With GFN1-xTB (tight binding), we obtain for trigonal ordered Si0.5Ge0.5 in P-3m1 (uniaxially strained by -3% along [0001]) an energy relative to the unstrained cell of 8.564 meV/atom and a uniaxial stress, positive in tension of -3.933 GPa.

With MACE-MPA-0 (machine-learned potential), we obtain for Mo7W in Im-3m (-1% uniaxial strain along [001]) an energy relative to the unstrained cell of 2.050 meV/atom and a uniaxial stress, positive in tension of -4.169 GPa.

Calculations on cubic CuIr2S4 with PBE yield a computed band gap of 0.00 eV. As measured, CuIr2S4 (triclinic charge-ordered low-temperature phase, P-1) has a band gap of 0.15 eV (single crystal, infrared reflectance).

Calculations on rhombohedral AlB5N6 in R3 (at 4 gigapascals) with PBEsol yield a lattice constant a of 4.575 Å, a lattice constant c of 12.92 Å, a density of 3.512 g/cm³, a mean distance to the nearest neighbour of 1.584 Å, a shortest distance from B to its first shell of neighbours of 1.535 Å and a longest distance from B to its first shell of neighbours of 1.669 Å.

Calculations on a sheet of Ga2SeS with PBEsol (remark: doubtful) yield an ionization potential of 6.15 eV.

Calculations on hexagonal NbWS4 in P-6m2 with optB88-vdW yield a density of states within about 0.2 eV of the Fermi level of 0.444 states/eV per atom.

With r2SCAN, we obtain for tetragonal Hf4CN3 in I4/mmm a density of states within about 0.4 eV of the Fermi level of 0.237 states/eV per atom and an energy relative to the C2/m order with 46% unlike pairs of -0.337 meV/atom.

With HSEsol, we obtain for anatase-type SnO2 a computed band gap of 3.20 eV. Experiment gives SnO2 (rutile, P42/mnm) a band gap of 3.5 eV.

With revTPSS, we obtain for monoclinic ZnP4 in P21/c (same cell size and shape as CdP4) a computed smallest direct gap of 0.931 eV.

With rev-vdW-DF2, we obtain for monoclinic ordered PbS0.25Se0.5Te0.25 in Pm a hole mass (harmonic mean over directions) of 0.234 m_e.

With PBE, we obtain for trigonal In3P2As in P3m1 a volume of 27.7 Å³ per atom.

With MACE-MPA-0 (machine-learned potential), we obtain for CsCl-type TiZn a volume of 15.5 Å³ per atom.

Calculations on cubic perovskite SrCoO3 in Pm-3m (-2% biaxial strain in the (001) plane) with PBEsol yield a density of 6.088 g/cm³, a mean distance to the nearest neighbour of 2.021 Å, a shortest distance from O to its first shell of neighbours of 1.851 Å, a longest distance from O to its first shell of neighbours of 1.937 Å and a strain normal to the (001) plane of 2.590 %. In experiments on unstrained SrCoO3 (perovskite, Pm-3m), the density is 5.605 g/cm³ (from unit-cell volume).

With PBE, we obtain for tetragonal InLiO in P4/mmm a density of states within about 0.2 eV of the Fermi level of 0.162 states/eV per atom and a mean Fermi velocity of 7.455 10⁵ m/s.

With PBEsol, we obtain for PbSn4Te5 in I4/mmm (+3% uniaxial strain along [100]) an energy relative to the unstrained cell of 4.608 meV/atom and a uniaxial stress, positive in tension of 1.573 GPa.

Calculations on monoclinic ordered GeS0.5Se0.5 in P21/m (uniaxially strained by -0.75% along [010]) with GLLB-SC yield a computed smallest direct gap of 1.748 eV. When unstrained GeS0.5Se0.5 (alloy, Pnma) is measured, the smallest direct gap is 1.38 eV (polarised absorption and photoreflectance).

With WC, we obtain for trigonal ordered ZnSe0.5Te0.5 in P3m1 a computed smallest direct gap of 0.308 eV. When ZnSe0.5Te0.5 (alloy, F-43m) is measured, the band gap is 2.12 eV.

With PW91, we obtain for monoclinic Hf2WTiO8 in Pm ((001) biaxial strain, ε = -2.4%) a density of states within about 0.4 eV of the Fermi level of 0.337 states/eV per atom, a spin polarisation near the Fermi level of 17.01 % and a largest spin moment on one atom of 0.209 μB.

With MACE-MPA-0 (machine-learned potential), we obtain for tetragonal YLaSb2Te2 in P4mm a formation energy of -1.20 eV per atom.

Calculations on B2 AuZn with PBE yield an elastic constant C44 of 45.87 GPa and a Poisson's ratio (Hill average) of 0.426. Experiment gives it a C44 of 66.6 GPa (single crystal, 0 K, resonant ultrasound spectroscopy).

With PBEsol, we obtain for rhombohedral Ag3SBr in R3 (same cell size and shape as Ag3SI) a computed smallest direct gap of 0.750 eV.

Calculations on rhombohedral NbRu3O8 in R-3 (uniaxially strained by -3.6% along [1-100]) with PBE yield a computed band gap of 0.00 eV.

Calculations on monoclinic ordered Cs0.5Rb0.5ScSe2 in C2/m (uniaxially strained by -1.5% along [001]) with PBE0 yield a computed band gap of 2.97 eV.

With PBEsol, we obtain for tetragonal FePtNi6 in P4/mmm ((001) biaxial strain, ε = -1.5%) a net magnetic moment of 0.82 μB per atom.